MgCdS2 in Pmn21
functional: r2SCAN shifted to the HSE06 gap
long-wavelength refractive index: 2.26
ion-clamped dielectric constant: 5.09
refractive index n (λ = 589 nm): 2.37
static electronic birefringence: 0.082
birefringence (λ = 589 nm): 0.100
Abbe number (ν_d): 14

Cs2UO2Se2 in C2/m
functional: r2SCAN shifted to the HSE06 gap+SOC
long-wavelength refractive index: 2.13
ion-clamped dielectric constant: 4.52
refractive index n (λ = 589 nm): 2.48
static electronic birefringence: 0.381
birefringence (λ = 589 nm): 0.932
direct-transition absorption onset at α = 1 × 10⁴ cm⁻¹: 2.15 eV

Cs2AgCrCl6 in P-3m1
functional: r2SCAN+U+rVV10 shifted to the HSE06 gap
long-wavelength refractive index: 1.81
ion-clamped dielectric constant: 3.28
refractive index n (λ = 589 nm): 1.85
static electronic birefringence: 0.031
birefringence (λ = 589 nm): 0.039
Abbe number (ν_d): 24

NaLiTeCl6 in P-31c
functional: r2SCAN+rVV10 shifted to the HSE06 gap
long-wavelength refractive index: 2.05
ion-clamped dielectric constant: 4.20
refractive index n (λ = 589 nm): 2.16
static electronic birefringence: 0.032
birefringence (λ = 589 nm): 0.037
Abbe number (ν_d): 12

FrSc(SeO4)2 in P-3
functional: r2SCAN shifted to the HSE06 gap
long-wavelength refractive index: 1.66
ion-clamped dielectric constant: 2.75
refractive index n (λ = 589 nm): 1.68
static electronic birefringence: 0.005
birefringence (λ = 589 nm): 0.004
Abbe number (ν_d): 51

NaYNiWO6 in P21
functional: r2SCAN+U shifted to the HSE06 gap
long-wavelength refractive index: 2.11
ion-clamped dielectric constant: 4.44
refractive index n (λ = 589 nm): 2.17
static electronic birefringence: 0.052
birefringence (λ = 589 nm): 0.062
Abbe number (ν_d): 25

Li4ZrF8 in Pnma
functional: r2SCAN shifted to the HSE06 gap
long-wavelength refractive index: 1.48
ion-clamped dielectric constant: 2.19
refractive index n (λ = 589 nm): 1.49
static electronic birefringence: 0.004
birefringence (λ = 589 nm): 0.005
Abbe number (ν_d): 91

B-type promethia
functional: r2SCAN shifted to the HSE06 gap
long-wavelength refractive index: 2.01
ion-clamped dielectric constant: 4.02
refractive index n (λ = 589 nm): 2.04
static electronic birefringence: 0.044
birefringence (λ = 589 nm): 0.047
Abbe number (ν_d): 40

MgHgSe2 in Pna21
functional: r2SCAN+rVV10 shifted to the HSE06 gap
long-wavelength refractive index: 2.49
ion-clamped dielectric constant: 6.22
refractive index n (λ = 589 nm): 2.80
static electronic birefringence: 0.024
birefringence (λ = 589 nm): 0.049
direct-transition absorption onset at α = 1 × 10⁴ cm⁻¹: 1.80 eV

CsPb(BF4)3 in Cm
functional: r2SCAN shifted to the HSE06 gap
long-wavelength refractive index: 1.42
ion-clamped dielectric constant: 2.01
refractive index n (λ = 589 nm): 1.43
static electronic birefringence: 0.006
birefringence (λ = 589 nm): 0.007
Abbe number (ν_d): 77

Ba2UNpO6 in P-1
functional: r2SCAN+U shifted to the HSE06 gap
long-wavelength refractive index: 2.08
ion-clamped dielectric constant: 4.35
refractive index n (λ = 589 nm): 2.20
static electronic birefringence: 0.034
birefringence (λ = 589 nm): 0.061
direct-transition absorption onset at α = 1 × 10⁴ cm⁻¹: 2.36 eV

SrRuSbO6 in P312
functional: r2SCAN shifted to the HSE06 gap
long-wavelength refractive index: 2.11
ion-clamped dielectric constant: 4.44
refractive index n (λ = 589 nm): 2.23
static electronic birefringence: 0.197
birefringence (λ = 589 nm): 0.274
direct-transition absorption onset at α = 1 × 10⁴ cm⁻¹: 2.69 eV

Cd2TeO5 in C2/c
functional: r2SCAN shifted to the HSE06 gap
long-wavelength refractive index: 2.00
ion-clamped dielectric constant: 3.99
refractive index n (λ = 589 nm): 2.06
static electronic birefringence: 0.034
birefringence (λ = 589 nm): 0.037
direct-transition absorption onset at α = 1 × 10⁴ cm⁻¹: 3.21 eV

La2TcO6 in P21/c
functional: r2SCAN shifted to the HSE06 gap
long-wavelength refractive index: 2.39
ion-clamped dielectric constant: 5.70
refractive index n (λ = 589 nm): 1.76
static electronic birefringence: 0.226
birefringence (λ = 589 nm): 0.674
direct-transition absorption onset at α = 1 × 10⁴ cm⁻¹: 1.54 eV

KSeO2F (potassium fluoroselenite) in P21/m
functional: r2SCAN shifted to the HSE06 gap
long-wavelength refractive index: 1.63
ion-clamped dielectric constant: 2.66
refractive index n (λ = 589 nm): 1.66
static electronic birefringence: 0.169
birefringence (λ = 589 nm): 0.182
Abbe number (ν_d): 35

C5H4Br2S4 in P21/c
functional: r2SCAN+rVV10 shifted to the HSE06 gap
long-wavelength refractive index: 2.06
ion-clamped dielectric constant: 4.23
refractive index n (λ = 589 nm): 2.18
static electronic birefringence: 0.388
birefringence (λ = 589 nm): 0.527
Abbe number (ν_d): 8.9

NaLiCu2I4 in I-42m
functional: r2SCAN+rVV10 shifted to the HSE06 gap
long-wavelength refractive index: 1.98
ion-clamped dielectric constant: 3.90
refractive index n (λ = 589 nm): 2.04
static electronic birefringence: 0.037
birefringence (λ = 589 nm): 0.048
Abbe number (ν_d): 19

PrAgOSe in P4/nmm
functional: r2SCAN shifted to the HSE06 gap
long-wavelength refractive index: 2.56
ion-clamped dielectric constant: 6.58
refractive index n (λ = 589 nm): 2.84
static electronic birefringence: 0.010
birefringence (λ = 589 nm): 0.103
direct-transition absorption onset at α = 1 × 10⁴ cm⁻¹: 2.12 eV

Bi4Ge3O12 in I-43d
functional: r2SCAN shifted to the HSE06 gap+SOC
long-wavelength refractive index: 2.04
ion-clamped dielectric constant: 4.18
refractive index n (λ = 589 nm): 2.11
Abbe number (ν_d): 24
direct-transition absorption onset at α = 1 × 10⁴ cm⁻¹: 4.54 eV
computed absorption edge offset above E_g: 0.05 eV
measured: refractive index 2.15 (298 K), electronic permittivity 4.335 (cubic eulytite, single crystal, 300 K, IR reflectivity)

SnSeS in P63mc
functional: r2SCAN+rVV10 shifted to the HSE06 gap
long-wavelength refractive index: 2.86
ion-clamped dielectric constant: 8.17
refractive index n (λ = 589 nm): 3.31
static electronic birefringence: 0.103
birefringence (λ = 589 nm): 0.076
direct-transition absorption onset at α = 1 × 10⁴ cm⁻¹: 2.14 eV

Mn2GeO4 (manganese(II) orthogermanate) in Imma
functional: r2SCAN+U shifted to the HSE06 gap
long-wavelength refractive index: 1.96
ion-clamped dielectric constant: 3.85
refractive index n (λ = 589 nm): 2.02
static electronic birefringence: 0.029
birefringence (λ = 589 nm): 0.036
direct-transition absorption onset at α = 1 × 10⁴ cm⁻¹: 3.30 eV
measured: Mn2GeO4 (high-pressure form, orthorhombic, Pbam): refractive index 2.04 (mean index)

Au2S (digold sulfide) in Pn-3m
functional: r2SCAN shifted to the HSE06 gap+SOC
long-wavelength refractive index: 2.65
ion-clamped dielectric constant: 7.02
refractive index n (λ = 589 nm): 2.88
direct-transition absorption onset at α = 1 × 10⁴ cm⁻¹: 2.51 eV
computed absorption edge offset above E_g: 0.06 eV
direct-transition absorption onset at α = 10 × 10⁴ cm⁻¹: 3.30 eV

MgCrO4 in Cmcm
functional: r2SCAN shifted to the HSE06 gap
long-wavelength refractive index: 2.09
ion-clamped dielectric constant: 4.36
refractive index n (λ = 589 nm): 2.18
static electronic birefringence: 0.026
birefringence (λ = 589 nm): 0.026
Abbe number (ν_d): 16

Cs2KUCl6 in Fm-3m
functional: r2SCAN+U shifted to the HSE06 gap
long-wavelength refractive index: 1.64
ion-clamped dielectric constant: 2.70
refractive index n (λ = 589 nm): 1.68
direct-transition absorption onset at α = 1 × 10⁴ cm⁻¹: 2.94 eV
computed absorption edge offset above E_g: 0.29 eV
direct-transition absorption onset at α = 10 × 10⁴ cm⁻¹: 3.21 eV